DFT results

GGA-PBEsol predicts that Bi$_{2}$In$_{3}$Si$_{2}$ (C2/m) has a ΔH$_{f}$ of 0.19 eV per atom.
ωB97X gives Sr4SbAs3H4 (Cm) a computed band gap of 5.19 eV.
LDA predicts that AsNb (I4$_{1}$md) (+1% biaxial strain in the (110) plane) has an energy relative to the unstrained structure of 4.198 meV per atom and an average in-plane normal stress (+ tensile, − compressive) of 3.936 GPa.
rVV10 predicts that FeTe (Fm$\bar{3}$m) (remark: not the ground state) has a V/N of 21.3 Å^3/atom. As measured, FeTe (P63/mmc) has a volume of 17.67 Å³/atom (diffraction).